First-principles data

## Hf5Fe4Pd (P4/mmm), (101) surface, 12.1 Å film
GGA-PBEsol results
N(E) within ~0.2 eV of E_F: 0.796 states/eV per atom

## monoclinic Ti₃Rh₆FeCo₂ (C2/m, #12)
GGA-PBEsol results
remark: not the ground state
N(E) within ~0.4 eV of E_F: 1.061 states/eV per atom
spin polarization ratio near the Fermi energy: -9.97 %
shear modulus (VRH average): 120.8 GPa
VRH-averaged elastic modulus E: 309.9 GPa
largest normal-mode wavenumber at the simulation cell's Brillouin-zone center: 273.7 cm⁻¹
maximum atom-resolved spin moment: 2.266 Bohr magnetons

## tetragonal CeCuOTe (P4/nmm, #129)
GGA-PBEsol results
average volume per atom: 19 Å³/atom

## SrAgCu (P-6m2)
GGA-PBEsol results
remark: without LO-TO splitting
maximum zone-center phonon frequency (no LO-TO splitting): 170 cm⁻¹

## SrTaIr2Al (I-4m2)
vdW-DF-cx results
N(E) within ~0.2 eV of E_F: 0.737 states/eV per atom

## C15 TaV₂ (Fd-3m, #227), point defect Ag_V, 1 in 16
DFT-LDA results
remark: doubtful: it includes the strain energy of another functional's geometry
ΔE_sub: 0.7 eV

## monoclinic TaW₄N₅ (Cm, #8), point defect Ta_W⁰ (site 1 of 2), 30-atom cell
GGA-PBEsol results
N(E) within ~0.4 eV of E_F: 0.423 states/eV per atom

## TiRh2Al (I4/mmm), (100) surface, 4.1 Å film
r2SCAN+rVV10 results
N(E) within ~0.2 eV of E_F: 0.743 states/eV per atom

## LaNi2Al3 (P6/mmm), neutral Al-on-Ni antisite, 54-atom cell, from the pure elements
PET-OMat-S (machine-learned potential) results
energy of formation: 0.5 eV

## orthorhombic BiSbTe₃ (Pmn2₁, #31)
rVV10 results
remark: without LO-TO splitting
maximum zone-center phonon frequency (no LO-TO splitting): 153 cm⁻¹
measured: BiSbTe3 (alloy, R-3m): highest zone-centre phonon 155.5 cm⁻¹ (Raman)

## trigonal HfB₂ (hafnium diboride) (P-3m1, #164), point defect Mg_Hf, 1 in 18
r²SCAN results
N(E) within ~0.4 eV of E_F: 0.072 states/eV per atom

## trigonal RaCa₂As₂(11-20) surface (P-3m1, #164), 9.7 Å film
HISS results
remark: doubtful: it includes the strain energy of another functional's geometry
surface energy per unit area: 0.7 J m-2

## Hf₂ZnSi, (010) thin film, about 9 Å thick (on the ordered crystal's own axes)
HSE results
N(E) within ~0.2 eV of E_F: 0.627 states/eV per atom

## monoclinic Al₂O₃ (aluminum oxide) (P2₁/c, #14), (001)-oriented surface, 7.5 Å film
GGA-PBEsol results
surface energy per unit area: 1.4 J m-2
measured: Al2O3 (phase not stated): mean surface energy 0.9 J/m²

## tetragonal Mg₂ZnN₂(100) surface (I4/mmm, #139), 9.4 Å film
DFT-LDA results
remark: doubtful: it includes the strain energy of another functional's geometry
surface energy per unit area: 1.8 J m-2

## hexagonal Zr₃CoAl₃Sn₂(10-10) surface (P-62m, #189), 12.1 Å film
PBEsol+DMFT results
calculated bandgap: 0.0 eV

## cubic Bi₄Si₃O₁₂ (bismuth orthosilicate) (I-43d, #220), point defect H_O, 1 in 24
r²SCAN results
cell spin magnetic moment: 1 Bohr magnetons
maximum atom-resolved spin moment: 0.185 Bohr magnetons

## Pd4NiPt4 (I4/mmm)
PET-OMat-S (machine-learned potential) results
Θ_D (elastic): 251.1 K

## orthorhombic Ag₂HgGeS₂Te₂(110) surface (Fmm2, #42), 6.0 Å film
HSE12 results
calculated bandgap: 2.4 eV

## trigonal Ge₂As₂Te₅ (P-3m1, #164), point defect Zr_Te (next to 3 As), 1 in 20
rev-vdW-DF2 results
calculated energy gap between occupied and unoccupied states: 0.000 eV

## orthorhombic ZrIr₆Al₅ (Cmmm, #65)
SCAN+rVV10 results
N(E) within ~0.4 eV of E_F: 0.265 states/eV per atom

## Fe7Ir (P4/mmm), In substituting for Ir, 1 in 4
GGA-PBEsol results
N(E) within ~0.4 eV of E_F: 0.893 states/eV per atom
spin polarization ratio near the Fermi energy: 16.11 %
cell spin magnetic moment: 67.3 Bohr magnetons
maximum atom-resolved spin moment: 2.477 Bohr magnetons

## monoclinic MgAs₂P₂ (P2₁/c, #14)
GGA-PBEsol results
incompressibility: 53 GPa

## rhombohedral V₃RuNi₃Si₅ (R3m, #160), point defect Cr_V (site 2 of 3), 1 in 9
r²SCAN results
N(E) within ~0.4 eV of E_F: 0.474 states/eV per atom
spin polarization ratio near the Fermi energy: 17.01 %
cell spin magnetic moment: 8.202 Bohr magnetons
maximum atom-resolved spin moment: 3.004 Bohr magnetons

## tetragonal BeAg₂SnS₄ (I-4, #82)
HSE results
E_f: -0.5 eV/atom

## tetragonal Y₄SiSe₃(100) surface (I4/mmm, #139), 5.7 Å film
HSE results
remark: doubtful
N(E) within ~0.2 eV of E_F: 0.314 states/eV per atom

## monoclinic TaNbO₅ (Cc, #9)
EV93 results
calculated largest eigenvalue gap in the neighborhood of the Fermi level: 3.123 eV
calculated energy gap between occupied and unoccupied states: 3.123 eV

## SrRuTeO6 (P312), F substituting for O, 1 in 18
HSE results
lattice parameter along the a axis: 5.261 Å
unit-cell parameter c: 5.371 Å
average nearest-neighbor distance at the 2-coordinate dopant site: 2.198 Å
relative variation of the volume per atom: 1.282 %

## trigonal HfSn₂PtS₈ (P3m1, #156), point defect V_Sn⁰ (site 1 of 2), 36-atom cell
r2SCAN+rVV10 results
average outward displacement of the defect's nearest neighbors: -0.245 Å
largest host-atom relaxation distance: 1.941 Å

## CsNaMgO2 (C2/c), (001) surface, 9.7 Å film
r2SCAN+rVV10 results
VBM depth below vacuum: 3.3 eV

## Sc₃RuPt₂, (10-10) thin film, about 12 Å thick ({211} on the underlying cubic axes), with Cu for the outermost Pt
HSE results
remark: doubtful
N(E) within ~0.2 eV of E_F: 0.431 states/eV per atom

## monoclinic HfPtSe₂Te₂ (Cm, #8), 2D slab, 2 layers
HSE06+D3(BJ) results
calculated bandgap: 0.5 eV